DFT results

Calculations on CdHg3BeTe5 [R3m] with MACE-MPA-0+D3(BJ) (machine-learned potential) yield a volume of 32.5 Å³/atom.
With EAM (force field), we obtain for W$_{2}$Mo$_{2}$Ni [P1] (+1.5% biaxial strain in the (001) plane) a volume of 15.4 Å³/atom.
With r2SCAN, we obtain for Sc$_{3}$Sb$_{2}$Te [P6$_{3}$/mmc] a volume of 25.6 Å³/atom.
Calculations on shandite-type Rh$_{3}$Pb$_{2}$S$_{2}$ (+0.8% biaxial strain in the (0001) plane) with PET-OMAD-S (machine-learned potential) yield a volume of 18.6 Å³/atom.
With r²SCAN+SOC, we obtain for LaAu$_{5}$ [F$\bar{4}$3m] a volume of 20.2 Å³/atom.
With MACE-MPA-0 (machine-learned potential), we obtain for Ag$_{2}$CoSnS$_{4}$ [I$\bar{4}$] a volume of 22.8 Å³/atom.
With PBEsol, we obtain for TaGeNi$_{12}$Ga$_{2}$ [I4/mmm] (-4.5% biaxial strain in the (001) plane) a volume of 10.8 Å³/atom.
With PET-OMat-S (machine-learned potential), we obtain for Cr8Al [I4/mmm] (-1% uniaxial strain along [001]) a volume of 11.8 Å³/atom.
With vdW-DF2, we obtain for HfIrSi [Pnma] a volume of 16.9 Å³/atom.
With HSE06, we obtain for SrPbMgH$_{6}$ [P3m1] a volume of 12.4 Å³/atom.
With r²SCAN+D3(BJ), we obtain for Ga2SSeTe [No. 6] a volume of 24.6 Å³/atom.
Calculations on In$_{3}$Al$_{2}$Sb$_{2}$As$_{3}$ [Imm2] (+2% biaxial strain in the (010) plane) with r2SCAN yield a volume of 29.4 Å³/atom.
Calculations on Ti$_{2}$CuAl$_{4}$ [R$\bar{3}$m] with PBEsol yield a volume of 15.3 Å³/atom.
Calculations on Tl2O2ClBr [Pmm2] with MACE-MPA-0+D3(BJ) (machine-learned potential) yield a volume of 23.3 Å³/atom.
With r²SCAN+D3(BJ), we obtain for C$_{4}$H$_{12}$Al$_{2}$B$_{12}$Cl$_{12}$ [P2$_{1}$/c] (at 3 GPa) a volume of 12.8 Å³/atom. Measurements on C4H12Al2B12Cl12 (P21/c) at ambient pressure find a volume of 15.47 Å³/atom (100 K, diffraction).
Calculations on Li$_{3}$Zn [Fm$\bar{3}$m] with PET-OMAD-S (machine-learned potential) yield a volume of 15.8 Å³/atom.
Calculations on Br$_{3}$F [Cmc2$_{1}$] with HSE06+D3 yield a volume of 31.4 Å³/atom.
With r2SCAN, we obtain for In$_{2}$Al$_{2}$NP$_{3}$ [Pmm2] a volume of 19.9 Å³/atom.
Calculations on LiIn$_{5}$S$_{4}$Se$_{4}$ [P$\bar{4}$2m] (-1% uniaxial strain along [110]) with PET-OMAD-S (machine-learned potential) yield a volume of 25.9 Å³/atom.
Calculations on SrNiGe2 [Cmcm] (-1.2% biaxial strain in the (010) plane) with r2SCAN yield a volume of 19.5 Å³/atom.
With HSE06, we obtain for Ba$_{4}$Pd$_{4}$Li$_{3}$CdZn$_{4}$ [R3m] a volume of 25.6 Å³/atom.
Calculations on RbSeO$_{2}$F [P2$_{1}$/m] (-1.6% biaxial strain in the (001) plane) with PBEsol yield a volume of 19.5 Å³/atom.
With PBEsol, we obtain for BaOsGeO6 [P312] a volume of 14.4 Å³/atom.
Calculations on V$_{5}$Cr$_{3}$ [P4/mmm] (-1% uniaxial strain along [110]) with PBEsol yield a volume of 12.1 Å³/atom.